First-principles data

GaYP2 (space group No. 156) | PBE0 | calculated band gap 2.09 eV
Sn (space group No. 206) | TPSS | density of states within about 0.2 eV of the Fermi level 0.294 states/eV per atom
BaTiO3 (space group C2221), +0.8% biaxial strain in the (001) plane | DFT-PBEsol | longest distance from Ba to its first shell of neighbours 3.027 Å | strain normal to the (001) plane -0.362 %
hexagonal diamond (C) | DFT-PBEsol | volume 5.6 Å³/atom [lab value: volume = 5.56 Å³/atom (diffraction)]
BaPtP (space group No. 198), -3% axial strain in the [111] direction | PET-OMAD-S (machine-learned potential) | volume 22.7 Å³/atom
Janus SnSSe (space group No. 156), biaxial ε_∥ = +1%, (0001) plane | PBE+D3(BJ) | calculated smallest direct gap 0.986 eV
In2AlP2As (space group No. 156) | GFN1-xTB (tight binding) | bulk modulus 63 GPa
Zr2VRu3Si3 (space group No. 38) | MACE-MPA-0 (machine-learned potential) (remark: without LO-TO splitting) | highest zone-center phonon 405 cm-1
Co4Al3Fe (space group No. 123), biaxial ε_∥ = +2%, (100) plane | MACE-MPA-0 (machine-learned potential) | volume 11.9 Å³/atom
Pt5Ir3Si8 (space group Pm), at 4.5 GPa | DFT-r2SCAN | calculated band gap 0.00 eV
AgIn (space group C2/m) | SCAN | density of states within about 0.2 eV of the Fermi level 0.346 states/eV per atom | mean Fermi velocity 11.42 10⁵ m/s
CaCd2ZnO4 (space group No. 1) | DFT-PBE | electron effective mass 0.18 m_e
CdCuO2 (space group P21/m) | SevenNet-l3i5 (machine-learned potential) (remark: doubtful: it includes the strain energy of another functional's geometry) | formation energy -0.72 eV/atom
AlBNSb (space group No. 25) | DFT (LDA) | density of states within about 0.2 eV of the Fermi level 0.240 states/eV per atom
NbCo6Ge6 (space group No. 191) | MACE-MPA-0 (machine-learned potential) (remark: without LO-TO splitting) | highest zone-center phonon 322 cm-1
MoSSe (space group P-6m2), +3% uniaxial strain along [11-20], other dimensions held | DFT (LDA) | hole mass (harmonic mean over directions) 0.752 m_e
NbMoS4, sheet | DFT-PBE | work function 6.01 eV
GeCSi6 (space group No. 146), -3% biaxial strain parallel to (0001), zero out-of-plane strain | LAK | density of states within about 0.2 eV of the Fermi level 0.118 states/eV per atom
InAlO3 (space group C2/m), on the lattice of InGaO3 | DFT-PBE | mean distance to the nearest neighbour 1.975 Å | mean distance from the Al site to its 6 nearest neighbours 2.033 Å
MgHgZn2Te4 (space group P-4m2), -0.75% uniaxial strain along [100] | DFT-r2SCAN (remark: without LO-TO splitting) | highest zone-center phonon 285 cm-1
α-MgSO4, +1.8% [010]/[100] shear strain | DFT-PBE | mean distance to the nearest neighbour 1.574 Å | shortest distance from O to its first shell of neighbours 1.465 Å | longest distance from O to its first shell of neighbours 1.513 Å
SnGeSiN4 (space group No. 8) | DFT-PBEsol | electron effective mass 0.28 m_e
LaLuAl2O6 (space group R32), +3% biaxial strain in the (0001) plane, other dimensions held | PBE0@PBE | calculated smallest direct gap 7.059 eV
VWCN (space group No. 160), +2% axial strain in the [0001] direction | DFT-PBEsol | volume 9.7 Å³/atom